At the GGA-PBE level, PtNi3Ge2Si2 [Pm] (-1% biaxial strain in the (001) plane) shows a lattice constant a of 5.337 Å, a lattice constant b of 3.458 Å, a lattice constant c of 5.935 Å, a density of 8.681 g/cm³, a mean distance to the nearest neighbour of 2.349 Å and a shortest distance from Si to its first shell of neighbours of 2.257 Å.

At the GGA-PBE level, Zn3S2Se [C222] (+2.4% uniaxial strain along [010], other dimensions held) shows a calculated band gap of 0.88 eV.

At the GGA-PBEsol level, Sc4CdPb [P-6m2] (+1% uniaxial strain along [1-100]) shows a density of states within about 0.2 eV of the Fermi level of 1.389 states/eV per atom, an energy relative to the unstrained cell of 0.437 meV/atom and a uniaxial stress, positive in tension of 0.741 GPa.

According to rVV10, SnGeSbGaS5 [P3m1] has a volume of 22.6 Å³/atom.

According to GGA-PBE, Y2CdP2Br2 [R3m] (+1.5% biaxial strain in the (0001) plane) has a volume of 30.5 Å³/atom.

At the r²SCAN level, Mo2F5 [C2/c] (remark: not the ground state; doubtful) shows a hole mass (harmonic mean over directions) of 2.085 m_e.

At the MACE-MPA-0 (machine-learned potential) level, MnFeCo [I4mm] shows a volume of 11.2 Å³/atom.

At the rev-vdW-DF2 level, Sn7CuO8 [Cm] shows a density of 5.887 g/cm³, a mean distance to the nearest neighbour of 2.155 Å, a lattice constant a of 6.919 Å, a lattice constant b of 3.619 Å, a lattice constant c of 23.04 Å and a β of the conventional cell of 90.83 °.

At the revTPSS level, chalcopyrite silver aluminum sulfide shows a volume of 21.2 Å³/atom. Measurements on AgAlS2 (I-42d) find a volume of 20.80 Å³/atom (diffraction).

According to SCC-DFTB (tight binding), R8 silicon [R-3] (-0.5% uniaxial strain along [0001]) has an energy relative to the unstrained cell of 0.181 meV/atom and a uniaxial stress, positive in tension of -0.658 GPa.

At the LAK level, cubic SrSnO3 [Pm-3m] shows a volume of 13.6 Å³/atom. Experimentally, SrSnO3 (Pnma) has a volume of 13.07 Å³/atom (diffraction).

At the revPBE level, Mg3Ag [P6_3/mmc] (remark: doubtful: the k-mesh, or the interpolation on it, may be too coarse) shows a density of states at the Fermi level of 0.270 states/eV per atom.

According to GGA-PBEsol, Tl2SbBi [P4/mmm] (-2% uniaxial strain along [001]) has a mean transverse strain of 0.639 %.

According to LDA, Pb2NbTiO6 [P4/mmm] (+2.4% biaxial strain in the (110) plane) has a volume of 12.7 Å³/atom.

According to AM05, HfZrTi2Si4 [Pm] (+3% uniaxial strain along [010]) (remark: doubtful: the k-mesh, or the interpolation on it, may be too coarse) has a density of states within about 0.2 eV of the Fermi level of 0.269 states/eV per atom.

According to PET-OMat-S (machine-learned potential), MoO2Se [P4/mmm] (at 15 GPa) has a volume of 16.6 Å³/atom.

According to HSE06@PBE, ruthenium tetroxide [P-43n] (at 1 GPa) has a calculated band gap of 3.63 eV.

At the LDA level, LaLi [Pm-3m] shows a density of states within about 0.2 eV of the Fermi level of 1.474 states/eV per atom and a mean Fermi velocity of 3.985 10⁵ m/s.

At the optB88-vdW level, Nb2CN [P3m1] (+2.4% uniaxial strain along [1-100]) shows a density of states within about 0.2 eV of the Fermi level of 0.668 states/eV per atom and a mean Fermi velocity of 3.789 10⁵ m/s.

According to GGA-PBE, MoN [P63/mmc] (-1.5% uniaxial strain along [0001]) has a density of states within about 0.2 eV of the Fermi level of 0.399 states/eV per atom, an energy relative to the unstrained cell of 4.664 meV/atom and a uniaxial stress, positive in tension of -9.741 GPa.

According to GLLB-SC, Ge3Si3N8 [C2] (-1.2% uniaxial strain along [001]) has an electron effective mass of 0.37 m_e.

According to r²SCAN+D3(BJ), KBiSn2O6 [C2/m] has a volume of 17.8 Å³/atom.

At the MACE-MPA-0 (machine-learned potential) level, CaPbZr2O6 [P4/mmm] (remark: without LO-TO splitting) shows a highest zone-center phonon of 774 cm-1.

According to LDA, CoSb6Te2 [P-62m] (at 4 GPa) has a volume of 23.6 Å³/atom.